Simulation summary

r²SCAN run on Ba3Zn4Ge2 (C2/m) finished: lattice parameter a = 12.48 angstrom, lattice constant b = 4.413 angstrom, lattice constant c = 9.169 angstrom, mass per unit volume = 5.423 g/cm3, mean nearest-neighbour distance = 2.860 angstrom, angle β between the conventional lattice vectors a and c = 96.83 °
PBEsol+SOC run on TbCuSb2 (P4/nmm) finished: DOS near EF (about ±0.2 eV) = 1.919 states/eV per atom, largest local magnetic moment (spin contribution) = 5.628 μ_B, max. abs. orbital moment on a single atom = 1.801 μ_B [observed: ordered moment = 7.8 μB (for Tb, at 1.4 K, by neutron diffraction, on a powder)]